Within PET-MAD-S 1.6 (machine-learned potential), Ag4BrCl3 in P-43m, no. 215 is found to have a volume per atom of 27.8 Å³/atom. Within DFT-PBEsol, CdZrN2 in R-3m is found to have a bulk elastic modulus of 190 GPa. SnSiGe2 in Pmm2, no. 25 was studied in GFN1-xTB (tight binding), where its volume per atom equals 25.5 Å³/atom. Within PET-OMat-S (machine-learned potential), a neutral N vacancy (next to 1 Al and 3 In) in InAlN2 in P3m1 (36-atom cell, from the pure elements) is found to have an E_form of 1.18 eV. Within PBE+D3, a two-dimensional (2D) nanosheet of cadmium dichloride in R-3m, no. 166 (1-layer slab) is found to have an electron affinity of 4.08 eV. HfZr4N5 in R-3m, no. 166 was studied in DFT (r2SCAN) (remark: doubtful: it includes the strain energy of another functional's geometry), where its E_f equals -1.99 eV per atom. A sheet of PdTaNbSe6 in Cm (1 layer) was studied in DFT (r2SCAN) (remark: doubtful: it includes the strain energy of another functional's geometry), where its E_f equals -0.77 eV per atom. titanium(II) oxide in P-62m, no. 189 was studied in DFT-PBEsol (remark: doubtful), where its average DOS within approximately ±0.4 eV of the Fermi level equals 0.187 states/eV per atom. Ge2N2O (010) in Cc, no. 9 (10.8 Å thick layer) was studied in DFT-PBEsol, where its calculated lowest direct band-gap energy E_dir equals 1.946 eV. FeCoAs2 (010) in Pmn21, no. 31 (5.2 Å thick layer) was studied in DFT-PBEsol (remark: doubtful), where its average DOS within approximately ±0.2 eV of the Fermi level equals 1.127 states/eV per atom. AlGaN2 (100) in P-4m2, no. 115 (7.9 Å thick layer) was studied in PBE+D3(BJ) (remark: doubtful: it includes the strain energy of another functional's geometry), where its E_surf equals 2.44 J/m². The (11-20) surface of InVC2 in R3m (6.8 Å film) was studied in DFT (LDA), where its electron affinity equals 4.20 eV. Within DFT-PBE, a two-dimensional (2D) nanosheet of Hf3SnSe2S6 in C2/m, no. 12 (1-layer slab) is found to have an electron affinity of 6.31 eV. HfZrC2 in P4/mmm was studied in PET-OMAD-S (machine-learned potential), where its E_f equals -0.97 eV per atom. A-type Y2O3 in P-3m1 was studied in WC, where its calculated band gap equals 4.14 eV. In the lab, Y2O3 (Ia-3) shows an optical gap of 5.61 eV (polycrystal, Tauc analysis of the UV absorption edge). InFe3O6 in R3 was studied in DFT-PBEsol, where its lattice parameter along the a axis equals 5.118 Å and its lattice parameter c equals 13.80 Å.